DFT results

Task: estimate the LDA result for a film with its surfaces parallel to the (010) planes of NbMn (film thickness ~11 Å, {110}-oriented with respect to the parent cubic axes, V in place of the outermost Mn).
Answer: electronic density of states near the Fermi level (within about 0.2 eV) 1.171 states/eV per atom, spin polarization ratio near the Fermi energy 15.95 % and largest single-site spin moment (m<sub>max</sub>) 1.451 Bohr magnetons

Task: estimate the PET-MAD-S 1.6 (machine-learned potential) result for rhombohedral InBP<sub>2</sub> (space group R3m, no. 160).
Answer: heat of formation 0.05 eV atom⁻¹

Q: What does HSE06@PBE give for orthorhombic Ga<sub>2</sub>Al<sub>3</sub>P<sub>2</sub>As<sub>3</sub>(100) (space group Imm2, no. 44) (d<sub>slab</sub> = 6.0 Å)?
A: The electron affinity is 4.78 eV.

Task: estimate the optB86b-vdW result for a chlorine-on-carbon substitution (Cl<sub>C</sub>) (next to 6 Hf) in rhombohedral Hf<sub>3</sub>TaC<sub>4</sub> (space group R-3m, no. 166) (substitution level 1/16) (remark: doubtful: it includes the strain energy of another functional's geometry).
Answer: substitutional energy 1.34 eV

Q: What does WC give for polar orthorhombic hafnium oxide (space group Pca2<sub>1</sub>, no. 29)?
A: The calculated min. direct gap is 4.545 eV.
Measurements on HfO2 (monoclinic, P21/c) find a smallest direct gap of 5.61 eV (powder, 300 K, diffuse reflectance).

Task: estimate the PBEsol result for a two-dimensional structure of CrNbS<sub>4</sub>.
Answer: magnetization M 0.38 Bohr magnetons per atom

Q: What does PBE give for M-yttrium tantalate(010) (d<sub>slab</sub> = 11.1 Å)?
A: The electron affinity is 3.39 eV.

Q: What does PBE+D3(BJ) give for BiNbC2 (space group R3m)?
A: The mean atomic volume is 18.2 Å3/atom.

Q: What does PBEsol give for an aluminum-on-germanium substitution (Al<sub>Ge</sub>) (site 2 of 3) in trigonal Ge<sub>3</sub>Si<sub>2</sub>C (space group P3m1, no. 156) (dopant: Al, 8.33%)?
A: The electronic density of states near the Fermi level (within about 0.4 eV) is 0.142 states/eV per atom.

Q: What does r2SCAN+rVV10 give for a nitrogen-on-oxygen substitution (N<sub>O</sub>) (site 2 of 2) in tetragonal HfZrGe<sub>2</sub>O<sub>8</sub> (space group I-4, no. 82) (substitution level 1/16)?
A: The M<sub>tot</sub> per cell is 1 Bohr magnetons and the largest single-site spin moment (m<sub>max</sub>) is 0.570 Bohr magnetons.

Task: estimate the PBEsol+D3 result for rhombohedral InAlPAs(11-20) (space group R3m, no. 160) (d<sub>slab</sub> = 8.2 Å).
Answer: electron affinity 3.90 eV

Q: What does MACE-MPA-0 (machine-learned potential) give for orthorhombic ordered Sn<sub>0.5</sub>Si<sub>0.5</sub>O<sub>2</sub> (space group Cmmm, no. 65)?
A: The highest Γ-point phonon frequency of the simulation cell is 815.9 cm⁻¹.

Task: estimate the HSE06@PBE result for neutral germanium on the silicon site (Ge<sub>Si</sub>) (next to 4 Si) in orthorhombic ordered Ge<sub>0.25</sub>Si<sub>0.75</sub> (space group Amm2, no. 38) (32-atom supercell at +0.75% (11-20) epitaxial strain).
Answer: calculated widest DOS gap near the Fermi level E<sub>F</sub> 0.808 eV and calculated HOMO-LUMO energy gap ΔE<sub>HL</sub> 0.808 eV

Task: estimate the r2SCAN result for the (101) surface plane of tetragonal VSb<sub>2</sub> (vanadium diantimonide) (space group I4/mcm, no. 140) (d<sub>slab</sub> = 4.2 Å) (remark: doubtful: it includes the strain energy of another functional's geometry).
Answer: surface formation energy 0.80 J/m^2

Task: estimate the LDA result for monoclinic Cd<sub>2</sub>Al<sub>4</sub>Se<sub>5</sub>S<sub>3</sub> (space group Cm, no. 8).
Answer: excess enthalpy over a mechanical mixture of I41/amd CdAl<sub>2</sub>S<sub>4</sub> and I41/amd CdAl<sub>2</sub>Se<sub>4</sub> 12.27 meV per atom

Task: estimate the PBEsol result for N substituting for C (site 2 of 2) in Si2CGe (space group P3m1) (1 in 8).
Answer: substitutional energy -0.36 eV

Task: estimate the PBE result for tetragonal HfSnS<sub>4</sub>(110) (space group I4<sub>1</sub>/a, no. 88) (d<sub>slab</sub> = 6.6 Å) (remark: doubtful: the gap is so narrow that the bands may be crossed or inverted).
Answer: calculated bandgap energy 0.12 eV

Task: estimate the optB86b-vdW result for cubic CoCuAl(110) (space group F-43m, no. 216) (d<sub>slab</sub> = 5.8 Å).
Answer: electronic density of states near the Fermi level (within about 0.2 eV) 1.235 states/eV per atom

Q: What does PBEsol give for a calcium-on-strontium substitution (Ca<sub>Sr</sub>) in monoclinic SrC<sub>2</sub>N<sub>2</sub>S<sub>2</sub> (space group C2/c, no. 15) (substitution level 1/4)?
A: The lattice parameter a is 9.858 Å, the lattice constant b is 6.464 Å, the unit-cell edge length c is 7.922 Å, the average distance from the dopant site to its 4 nearest neighbors is 2.497 Å and the volume change per atom is -2.565 %.

Task: estimate the PBE result for the (001) surface of Y2HfO5 (space group Cmcm) (10.9 Å film).
Answer: IP 4.39 eV

Q: What does rev-vdW-DF2 give for Sn2Ge2SeS2Te (space group Pm)?
A: The calculated bandgap energy is 0.43 eV.

Task: estimate the MACE-MPA-0 (machine-learned potential) result for MoW2O9 (space group P-3m1).
Answer: incompressibility 200 GPa

Q: What does HSE03 give for a sheet of Zr2Sn2S4Te3Se (remark: doubtful: this k-mesh is coarse for a metal)?
A: The WF is 5.13 eV.

Task: estimate the HSE06 result for a two-dimensional structure of trigonal Pt<sub>3</sub>SSe<sub>5</sub> (space group P31m, no. 157) (1L) (remark: doubtful).
Answer: electron affinity 4.26 eV